La₂C₂O (space group C2/c)
functional: HSE12s
theoretical band gap: 0.00 eV

GaAl2As3 (space group Pmn21), (100) surface, 6.0 Å film
functional: TASK
theoretical band gap: 0.98 eV

PdPt₃O₂Cl₄ (space group C2/m)
functional: hybrid DFT (HSE06)
theoretical band gap: 2.20 eV

WRu₂Si (space group P4/mmm), (110) slab, thickness t = 4.0 Å
functional: hybrid DFT (HSE06)
theoretical band gap: 0.00 eV

In2GaAl2P3Sb2 (space group C2)
functional: DFT-PBEsol
theoretical band gap: 0.58 eV

RhCu₂Al₃ (space group P3̄m1)
functional: HISS
theoretical band gap: 0.00 eV

RbTeF6, (11-20) film, about 8 Å thick (on the ordered crystal's own axes), with Br for the outermost F
functional: DFT (r2SCAN)
theoretical band gap: 0.00 eV

In₂Al₅GaTe₂Se₂S₄ (space group Cm)
functional: r²SCAN+D4
theoretical band gap: 0.59 eV

AlGaP₂S₆Se₂ (space group P1)
functional: SOGGA11-X
theoretical band gap: 5.01 eV

Cu₂Al₅ (space group I4/mmm)
functional: HSEsol
theoretical band gap: 0.00 eV

AuCuSn₂ (space group P3̄m1), (101̄0) slab, thickness t = 7.3 Å
functional: hybrid DFT (HSE06)
theoretical band gap: 0.00 eV

Ta₃V₂Mo₃ (space group Immm), (010) slab, thickness t = 11.2 Å
functional: DFT-PBEsol
theoretical band gap: 0.00 eV

SnPo (space group F-43m)
functional: DFT-PBEsol
theoretical band gap: 0.00 eV

Sr₂AgZn (space group P4/mmm), (110) slab, thickness t = 10.9 Å
functional: hybrid DFT (HSE06)
theoretical band gap: 0.00 eV

EuFCl (space group P4/nmm), (100) slab, thickness t = 8.0 Å
functional: DFT (r2SCAN)
theoretical band gap: 0.88 eV

Ba₃FeRuO₈ (space group R3m)
functional: hybrid DFT (HSE06)
theoretical band gap: 0.00 eV

chalcopyrite ZGP
functional: optB88-vdW
theoretical band gap: 1.01 eV
experiment: band gap 2.2 eV (chalcopyrite, 298 K)

MgVRu2 (space group P4/mmm), (110) surface, 6.3 Å film
functional: HISS
theoretical band gap: 0.00 eV

SrPt2CuSi2, (10-10) film, about 11 Å thick (on the ordered crystal's own axes), with Pd for the outermost Pt
functional: DFT (LDA)
theoretical band gap: 0.00 eV

TiNbNi₂Zn₂ (space group P3̄m1), (101̄0) slab, thickness t = 14.7 Å
functional: DFT-PBEsol
theoretical band gap: 0.00 eV

Hf₃Ge₂ (space group P4/mbm), (101) slab, thickness t = 8.1 Å
functional: hybrid DFT (HSE06)
theoretical band gap: 0.00 eV
experiment: bulk Hf3Ge2 (P4/mbm): band gap 0 eV (metallic, no gap)

ScPd (space group Cmcm)
functional: MS-PBEl
theoretical band gap: 0.00 eV
experiment: ScPd (CsCl type, Pm-3m): band gap 0 eV (a metal, no gap)

FeNiGe (space group P63/mmc)
functional: DFT (r2SCAN)
remark: not the ground state
theoretical band gap: 0.00 eV

RuCoGaGe (space group F4̄3m), (110) slab, thickness t = 6.2 Å
functional: DFT-PBEsol
theoretical band gap: 0.00 eV

SnSe2 (space group R-3m), sheet, 5 layers
functional: r²SCAN+D3(BJ)
theoretical band gap: 0.68 eV
experiment: bulk SnSe2 (P-3m1): band gap 1.0 eV

inverse Heusler Fe₂CoAl, (110) slab, thickness t = 6.0 Å
functional: DFT (r2SCAN)
theoretical band gap: 0.00 eV

Ga₅PAs₃Sb (space group Imm2)
functional: HSE03
theoretical band gap: 0.95 eV

Al₂BPAs₂ (space group P3m1)
functional: hybrid DFT (HSE06)
theoretical band gap: 1.09 eV

Sr₂PtAuAl₁₂ (space group I4/mmm)
functional: r²SCAN-L
theoretical band gap: 0.00 eV

Ag₂Zn₈Ga (space group C2/m), (100) slab, thickness t = 6.7 Å
functional: hybrid DFT (HSE06)
theoretical band gap: 0.00 eV

ordered Sn₀.₇₅Ge₀.₂₅Se (space group Cmc2₁)
functional: GW (G0W0@HSE06)
theoretical band gap: 1.17 eV

Rb₄KNaAs₂ (space group P6̄m2)
functional: hybrid DFT (HSE06)
theoretical band gap: 0.41 eV